Task: estimate the spline MEAM (force field) result for molybdenum (uniaxial strain ∥ [110]: +1%).
Answer: cell volume per atom 16.0 Å^3/atom
When unstrained Mo (Im-3m) is measured, the volume is 15.57 Å³/atom (diffraction).

Task: estimate the r²SCAN result for GaAlAsSb [P3m1] (-3.6% biaxial strain in the (0001) plane).
Answer: cell volume per atom 24.4 Å^3/atom